First-principles data

RaSnCl5F (Cm) by DFT-PBEsol (remark: doubtful: the cell and its end members may not have kept one structure) -> energy of mixing from RaSnF6 and RaSnCl6 in the R-3 structure 0.976 meV/atom
PbBi2S4 (R-3m) by rVV10 -> volume 27.0 Å³ per atom [experiment: PbBi2S4 (Pnma): volume = 25.19 Å³/atom (diffraction)]
L12 Pt3Cd, -0.8% isotropic strain within the (001) plane by DFT-r2SCAN -> density 18.14 g/cm³, mean distance to the nearest neighbour 2.808 Å, shortest distance from Pt to its first shell of neighbours 2.808 Å, longest distance from Pt to its first shell of neighbours 2.836 Å, strain normal to the (001) plane 1.137 %
AgAlSe2 (P3m1), -1.5% uniaxial strain along [1-100] by CHGNet 0.3.0 (machine-learned potential) (remark: without LO-TO splitting) -> top optical phonon 267 cm⁻¹
aluminum thiophosphate (P222) by PBEsol+D3 (remark: doubtful: it includes the strain energy of another functional's geometry) -> energy relative to the I-4 structure 34.18 meV/atom
AlIn2GaO6 (P-6m2) by vdW-DF3-opt1 -> volume 11.3 Å³ per atom
Ag5Al (P4/mmm), -1.5% [100] uniaxial strain by PET-OMAD-S (machine-learned potential) -> energy relative to the unstrained cell 1.251 meV/atom, uniaxial stress, positive in tension -1.681 GPa
ZrSn3S7Se (P3m1), [11-20]–[1-100] shear strain: +3.38% by rVV10 -> calculated band gap 0.43 eV
AuAg2Sn (C2/m) by rev-vdW-DF2 -> density of states within about 0.4 eV of the Fermi level 0.302 states/eV per atom
NbPdZn2 (P4/mmm) by DFT-HSE06 -> bulk modulus 148 GPa
TaMoAuPt (Pmmm) by rev-vdW-DF2 -> bulk modulus 243 GPa
K2PbSnBi2 (P3m1) by DFT (LDA) (remark: without LO-TO splitting) -> top optical phonon 154 cm⁻¹